Na2CaGeCl6 (R3), -0.75% biaxial strain in the (0001) plane
functional: DFT (PBEsol)
calculated band gap E_g: 3.93 eV

BaMg2AsBi (P3m1)
functional: DFT (PBEsol)
remark: without LO-TO splitting
highest-frequency Γ mode without LO–TO splitting: 250 cm^-1

FePtCu2 (P4mm)
functional: PET-OMat-S (machine-learned potential)
c44: 98.47 GPa
VRH Poisson's ratio: 0.305
v_L (polycrystal): 4.603 km s⁻¹
shear sound speed (polycrystalline): 2.440 km s⁻¹
Debye temperature Θ_D from the average sound velocity: 345.9 K

C5Si3 (Cm, no. 8)
functional: hybrid DFT (HSE06)
calculated lowest direct band-gap energy E_dir: 2.727 eV

Mg5ZnO6 (P-4m2)
functional: hybrid DFT (HSE06)
calculated band gap E_g: 4.02 eV

cadmium diarsenide (Pna2_1, no. 33)
functional: hybrid DFT (HSE06)
calculated lowest direct band-gap energy E_dir: 1.624 eV

indium gold arsenide (In3AuAs4) (I-42m, no. 121)
functional: PET-OMAD-S (machine-learned potential)
lowest optical-branch frequency at the BZ center (negative for an imaginary mode): 32.06 cm^-1

α-silicon nitride, +1.5% biaxial strain in the (11-20) plane
functional: DFT (PBEsol)
static relative permittivity: 8.3
lab value: unstrained Si3N4 (α, P31c): static permittivity 7.68 (CVD, at 35 GHz, density 3.15 g/cm3)

SrAg5 intermetallic (F-43m, no. 216), at 1.5 GPa
functional: PET-OMat-S (machine-learned potential)
lowest optical-branch frequency at the BZ center (negative for an imaginary mode): 50.37 cm^-1

SrHfF6 (Fm-3m), started as Fm-3m
functional: DFT (r2SCAN)
average volume per atom: 21.6 A^3/atom
lab value: SrHfF6 (P21/c): volume 15.94 Å³/atom (293 K, diffraction)

SnHgAgCuSe2Te2 (C2, no. 5), +0.8% biaxial strain in the (010) plane
functional: DFT (r2SCAN)
remark: without LO-TO splitting
highest-frequency Γ mode without LO–TO splitting: 202 cm^-1

TaB (Cmcm), +1.5% shear strain between [100] and [010]
functional: DFT (PBEsol)
lowest optical-branch frequency at the BZ center (negative for an imaginary mode): 171.3 cm^-1

Sn2GePb5 (Cmm2, no. 35), +1% biaxial strain in the (001) plane
functional: PET-OMAD-S (machine-learned potential)
remark: without LO-TO splitting
highest-frequency Γ mode without LO–TO splitting: 182 cm^-1

MgTiCu4 intermetallic (Cmmm, no. 65)
functional: PET-OMAD-S (machine-learned potential)
remark: without LO-TO splitting
highest-frequency Γ mode without LO–TO splitting: 311 cm^-1

thallium cadmium rhodium chloride (TlCdRhCl6) (P312, no. 149), +1% biaxial strain in the (10-10) plane, other dimensions held
functional: hybrid DFT (HSE06)
calculated band gap E_g: 3.31 eV

silver mercury indium sulfide (AgHg2InS4) (I-42m, no. 121)
functional: r²SCAN+SOC
average volume per atom: 25.2 A^3/atom

Sr4Ti3O10 (I4/mmm), +1% biaxial strain in the (001) plane
functional: r²SCAN+D3(BJ)
remark: without LO-TO splitting
highest-frequency Γ mode without LO–TO splitting: 760 cm^-1

magnesium zinc oxide (Mg4ZnO5) (I4/mmm, no. 139)
functional: PET-OMat-S (machine-learned potential)
modulus of rigidity (Hill average): 103.6 GPa
VRH Young's modulus: 254.1 GPa
c11: 307.4 GPa
c12: 51.94 GPa
c13: 104.2 GPa
c33: 260.1 GPa

gallium tin bismuth selenide (Ga4SnBi2Se) (I-42m, no. 121), on the lattice of Ga4SnSb2Se
functional: DFT (PBEsol)
lowest optical-branch frequency at the BZ center (negative for an imaginary mode): 28.32 cm^-1

Eu2Bi3 intermetallic (Immm, no. 71)
functional: DFT (PBEsol)
spin polarisation near the Fermi level: 84.04 %
modulus of rigidity (Hill average): 23.57 GPa
VRH Young's modulus: 59.87 GPa
max. atomic spin moment m_s: 6.798 Bohr magnetons
VRH Poisson's ratio: 0.270
v_L (polycrystal): 2.777 km s⁻¹

Ga2Au2Ir2TiHf (P-4m2, no. 115)
functional: DFT (PBEsol)
remark: without LO-TO splitting
highest-frequency Γ mode without LO–TO splitting: 265 cm^-1

tin zinc nitride (Sn2ZnN) (C2/m, no. 12)
functional: DFT (LDA)
E_f: 0.23 eV atom⁻¹

Ta2W4Nb (R-3m)
functional: DFT (r2SCAN)
lowest optical-branch frequency at the BZ center (negative for an imaginary mode): 129.8 cm^-1

zinc cadmium antimonide (Zn3CdSb8) (P1, no. 1)
functional: PBEsol+D3(BJ)
hole effective mass (harmonic mean over directions): 0.327 m_0